Simulation summary

AgBiCrMoO8 [I-4] | r²SCAN | conduction-band effective mass: 1.75 m_0
TiMn2B6 [R-3m], neutral H interstitial, 36-atom cell, from the pure elements | GGA-PBE | ΔE$_{f}$: 1.86 eV
TaRu$_{3}$ [Pm-3m, no. 221], neutral tantalum vacancy, calculated in a cell of 32 atoms | r²SCAN | mean density of states in a window of roughly ±0.4 eV centred on E$_{F}$: 1.096 states/eV per atom
ZnLa$_{2}$TiO$_{6}$ [R-3, no. 148], neutral lanthanum vacancy, vs. pure elements, 30 atoms/cell | MACE-MPA-0 (machine-learned potential) | ΔE$_{f}$: 11.37 eV
Zn$_{2}$Al$_{3}$ [C2/m, no. 12] | GGA-PBEsol | enthalpy of formation: 0.02 eV atom⁻¹
Mg3Zn2CdTe6 [P31m] | TPSS | conduction-band effective mass: 0.13 m_0
LaRu$_{2}$Si$_{2}$ [I4/mmm, no. 139], nickel on the silicon site, 1 out of 10 | GGA-PBE (remark: doubtful: it includes the strain energy of another functional's geometry) | ΔE$_{sub}$: 2.57 eV
PtAu [R-3m], (11-20) surface, 5.6 Å film | GGA-PBEsol | surface energy per unit area: 1.84 J m⁻²
Ga$_{6}$As$_{5}$Bi [Cm, no. 8], silicon on the gallium site (site 2 of 6), 1 out of 18 | GGA-PBE | unit-cell parameter a: 13.76 angstrom | b-axis length: 4.175 angstrom | length of lattice vector c: 11.77 angstrom | mean dopant-site bond length (CN = 4): 2.441 angstrom | ΔV$_{atom}$/V$_{atom}$: 0.165 %
(1 1 0) rock-salt aluminum nitride surface, 12.9 Å thick film | PBE0@PBE | calculated min. direct gap: 3.053 eV [experiment: AlN (F-43m): smallest direct gap = 5.93 eV (film, spectroscopic ellipsometry)]
magnesium metagermanate [Cm, no. 8] | MACE-MPA-0 (machine-learned potential) | G$_{Hill}$: 51.62 GPa | Young's modulus (Voigt–Reuss–Hill average): 133.7 GPa | VRH Poisson's ratio: 0.295 | polycrystalline P-wave velocity: 6.438 km/s | isotropic aggregate V$_{S}$: 3.474 km/s | θ$_{D}$ from the mean sound velocity: 515.2 K [experiment: MgGeO3 (ilmenite structure, R-3): longitudinal speed of sound = 7.97 km/s (polycrystal), transverse speed of sound = 4.21 km/s (polycrystal)]
LaGe$_{2}$NbO$_{8}$ [I-4m2, no. 119] | SevenNet-0 (machine-learned potential) | elastic constant C$_{44}$: 35.09 GPa | maximum zone-centre phonon frequency ω$_{max}$ of the modelled cell: 812.2 cm-1 | VRH Poisson's ratio: 0.360 | polycrystalline P-wave velocity: 6.462 km/s | isotropic aggregate V$_{S}$: 3.018 km/s | θ$_{D}$ from the mean sound velocity: 428.9 K